First-principles data

* Sr2CaS3 [P-3m1]: PBEsol+D3(BJ) theoretical energy gap 2.66 eV
* PdCu4 [I4/m], +2.25% uniaxial strain along [001]: r2SCAN atomic volume 12.3 Å3/atom; vs expt.: unstrained PdCu4 (P42/m): volume 12.44 Å³/atom (diffraction)
* InHCl [Immm], same cell size and shape as InHBr: DSH theoretical Eg^dir 3.452 eV
* NaYBi2O6 [R3], same cell size and shape as NaScBi2O6: DD-RSH-CAM theoretical Eg^dir 2.552 eV
* Mg2EuAs2 [P-3m1], -1.5% biaxial strain parallel to (0001): PBEsol out-of-plane strain normal to (0001) 1.000 %
* Sc2Zn3Ge [R-3m]: HSE06 elastic tensor component C33 84.12 GPa, elastic tensor component C44 63.64 GPa, isotropic Poisson ratio (VRH) 0.260, isotropic aggregate VP 4.996 km s⁻¹, shear sound speed (polycrystalline) 2.844 km s⁻¹, Debye temperature ΘD from the average sound velocity 364.9 K
* MgS2O6 [R3]: r2SCAN (remark: doubtful: it includes the strain energy of another functional's geometry) formation energy from the elements -1.64 eV/atom
* HfV2C2N [P3m1]: PET-OMat-S (machine-learned potential) (remark: without LO-TO splitting) maximum zone-center phonon frequency (no LO-TO splitting) 657 cm^-1
* ScAt3 [Cmcm]: HSE06+D3(BJ) theoretical Eg^dir 2.052 eV, shear modulus (VRH average) 11.10 GPa, Young's modulus (Voigt–Reuss–Hill average) 27.69 GPa, isotropic Poisson ratio (VRH) 0.247
* SrZnSi2N4 [I-4]: PBEsol B0 149 GPa
* ruthenium monoboride [P-6m2]: PET-OMAD-S (machine-learned potential) atomic volume 9.9 Å3/atom
* PtTe [R-3m]: r2SCAN+D3(BJ) atomic volume 22.8 Å3/atom; vs expt.: volume 22.65 Å³/atom (diffraction)
* TaAl2 [P4/mmm]: r2SCAN atomic volume 21.1 Å3/atom
* cadmium oxide [Fm-3m]: PBEsol B0 146 GPa; vs expt.: bulk modulus 148 GPa (monteponite, 298 K, isothermal, K' fixed at 4)
* Zr2Zn [I4/mmm]: PBEsol atomic volume 19.7 Å3/atom
* L12 Pt3Al, -1.6% biaxial strain parallel to (110): PBEsol softest optical mode frequency at q = 0 (negative if unstable) 96.79 cm^-1